First-principles data

SevenNet-0+D3(BJ) (machine-learned potential) gives hafnium titanate (Pc) an E_f of -3.37 eV atom⁻¹. Experimentally, HfTiO4 (orthorhombic alpha-PbO2 type, disordered, Pbcn) has a formation enthalpy of -2034 kJ/mol, or -3.513 eV/atom (powder, 298 K, oxide-melt solution calorimetry with tabulated oxide enthalpies).
PBE+D3 gives Ga1 In1 S1 Se1 (P-6m2) (remark: doubtful: it includes the strain energy of another functional's geometry) an E_f of -0.59 eV atom⁻¹.